First-principles data

| formula | space group | system | theory | remark | result | experiment |
|---|---|---|---|---|---|---|
| NaAlSe2 | I4/mcm, no. 140 | - | HSE06 | - | average volume per atom 23.1 Å³/atom | NaAlSe2 (C2/c): volume = 24.88 Å³/atom (diffraction) |
| Ag2In3Sn2 | C2/m, no. 12 | (100) facet, thickness t = 8.3 Å | PBEsol | doubtful: the cells may differ in a second way, such as a distortion that only some of them made, so their differences needn't come from the stated change | surface energy σ 0.51 J/m^2 | - |
| BaMnZnSe3 | Cmcm, no. 63 | - | r²SCAN50 | not the ground state | theoretical largest energy gap near the Fermi level 4.663 eV; theoretical gap between the highest occupied and lowest unoccupied levels 4.663 eV; highest spin magnetic moment among all atomic sites 4.648 Bohr magnetons | - |
| In3Al2PAs4 | Imm2, no. 44 | - | PBEsol | - | formation energy -0.29 eV per atom | - |
| KCdCO3F | P-6c2, no. 188 | N_O center, sublattice concentration 1/18 | r²SCAN+rVV10 | - | net spin magnetization integrated over the cell 1 Bohr magnetons; highest spin magnetic moment among all atomic sites 0.400 Bohr magnetons | - |
| Mo2Ni | I4/mcm | - | EAM (force field) | - | compression modulus 248 GPa | - |
| La2AgZn4Ge3 | P-4m2, no. 115 | Zn_La[0] center, periodic cell with 30 atoms | r²SCAN | - | mean outward relaxation of the nearest neighbours around the defect -0.020 angstrom; maximum change in position of a host atom 0.173 angstrom | - |
| Pb3CdS2Se2 | R-3m, no. 166 | (10-10) facet, thickness t = 6.0 Å | HSE06 | - | E_vac − E_VBM 5.16 eV | - |
| Ag7Cu2 | C2/m, no. 12 | V_Ag[0] center (site 3 of 4), periodic cell with 36 atoms | optB88-vdW | - | electronic DOS in a window of about ±0.4 eV centered on the Fermi energy 0.281 states/eV per atom | - |
| Hf2NbMo3 | R-3m, no. 166 | Zr_Hf center, sublattice concentration 1/8 | r²SCAN | - | a-axis length 5.354 angstrom; lattice constant c 13.34 angstrom; average distance from the dopant site to its 16 nearest neighbors 3.198 angstrom; ΔV/V (per-atom volumes) 0.266 % | - |
| ScInAl | - | (11-20) surface slab, t ≈ 14 Å, outermost Al atoms replaced with Ga | r²SCAN | - | electronic DOS in a window of about ±0.2 eV centered on the Fermi energy 0.457 states/eV per atom | - |
| Ag2GeS2Se | Cmc21, no. 36 | (110) facet, thickness t = 12.0 Å | HSE06 | - | theoretical bandgap energy 2.09 eV | - |
| Ca3SiS | Imma, no. 74 | - | PBEsol | - | direction-averaged hole mass mh (harmonic mean) 0.715 mₑ; VRH shear modulus G 17.27 GPa; VRH Young's modulus 45.51 GPa; ν (Hill average) 0.318; polycrystalline P-wave velocity 5.447 km s⁻¹; vt (polycrystal) 2.816 km s⁻¹ | - |
| RhSbO4 | I41md, no. 109 | (100) facet, thickness t = 9.8 Å | HISS+SOC | - | E_vac − E_VBM 7.71 eV | - |
| Fe4CoNi3B4 | Amm2, no. 38 | - | r²SCAN | - | net magnetization 0.92 μB/atom | - |
| YInGa2Al2N6 | C2, no. 5 | - | PBEsol | - | D_calc 5.277 g cm⁻³; average nearest-neighbor distance ⟨dNN⟩ 1.976 angstrom; a-axis length 4.621 angstrom; lattice constant b 14.18 angstrom; lattice constant c 4.621 angstrom; interaxial angle β in the conventional cell 90.01 deg | - |
| L12 ScGa3 | - | Cd_Ga center, sublattice concentration 1/24 | vdW-DF2 | - | electronic DOS in a window of about ±0.4 eV centered on the Fermi energy 0.368 states/eV per atom | - |
| Ga2AsSb | P1 | Te substituting for Sb (site 3 of 4), 1 in 8 | r²SCAN | - | a-axis length 4.207 angstrom; lattice constant b 7.244 angstrom; lattice constant c 14.47 angstrom; average distance from the dopant site to its 4 nearest neighbors 2.749 angstrom; ΔV/V (per-atom volumes) 1.380 % | - |
| LaUAs2 | P4/mmm | - | MS-PBEl | - | theoretical bandgap energy 0.00 eV | - |
| In2Ga13Al9N15P9 | P31m, no. 157 | long dopant–dopant distance | r²SCAN+SOC | - | electronic DOS in a window of about ±0.4 eV centered on the Fermi energy 0.054 states/eV per atom | - |
| C15 TiCr2 | - | Ca_Cr center, sublattice concentration 1/16 | BEEF-vdW | doubtful: it includes the strain energy of another functional's geometry | substitution energy 5.09 eV | - |
| Mn2FeAl | F-43m, no. 216 | - | r²SCAN | - | electronic DOS in a window of about ±0.4 eV centered on the Fermi energy 0.919 states/eV per atom; spin polarization near EF -55.94 % | - |
| Hf3Ir3GaGe2 | P-62m, no. 189 | (10-10) facet, thickness t = 5.6 Å | HSE06 | doubtful: it includes the strain energy of another functional's geometry | surface energy σ 2.72 J/m^2 | - |
| Cd5HgS3Se3 | P3m1 | neutral Se vacancy (next to 1 Cd and 3 Hg), 48-atom cell | HISS+SOC | doubtful: the k-points may have missed a band edge, or a crossing of bands | theoretical largest energy gap near the Fermi level 1.297 eV; theoretical gap between the highest occupied and lowest unoccupied levels 1.297 eV | - |
| InAl2P2Sb | I-4m2, no. 119 | - | PBEsol | - | compression modulus 67 GPa | - |
| Sr2Ga2Al | C2/m, no. 12 | (010) facet, thickness t = 6.9 Å | SOGGA | doubtful: it includes the strain energy of another functional's geometry | surface energy σ 0.87 J/m^2 | - |
| Th2PAsO | P2/m, no. 10 | - | TASK | doubtful: the gap is so narrow that the bands may be inverted | direction-averaged hole mass mh (harmonic mean) 0.486 mₑ | - |
| Ti2CrN3 | P-3m1 | - | PBEsol | - | electronic DOS in a window of about ±0.4 eV centered on the Fermi energy 0.429 states/eV per atom; spin polarization near EF 0.33 %; highest spin magnetic moment among all atomic sites 1.970 Bohr magnetons | - |
| Zn2GaPN4 | I-4, no. 82 | (100) facet, thickness t = 6.7 Å | PBEsol | doubtful: the cell's symmetry or starting geometry may have kept it from a lower structure | theoretical smallest direct gap 0.448 eV | - |
| rock-salt InN | - | Mg_In center, sublattice concentration 1/16 | HSE06 | - | theoretical largest energy gap near the Fermi level 0.978 eV; theoretical gap between the highest occupied and lowest unoccupied levels 0.000 eV | undoped InN (P63mc): band gap = 0.7 eV (approximate) |
| HfTiIr4Zn2 | P4/mmm, no. 123 | vanadium-for-titanium substitution, sublattice concentration 1/4 | PBEsol | - | substitution energy 1.55 eV | - |
| Fe3Al | P4/mmm | Ru substituting for Fe (next to 2 Al and 12 Fe), 1 in 24 | LDA | - | electronic DOS in a window of about ±0.4 eV centered on the Fermi energy 1.115 states/eV per atom; spin polarization near EF -18.28 %; net spin magnetization integrated over the cell 48.49 Bohr magnetons; highest spin magnetic moment among all atomic sites 2.430 Bohr magnetons | - |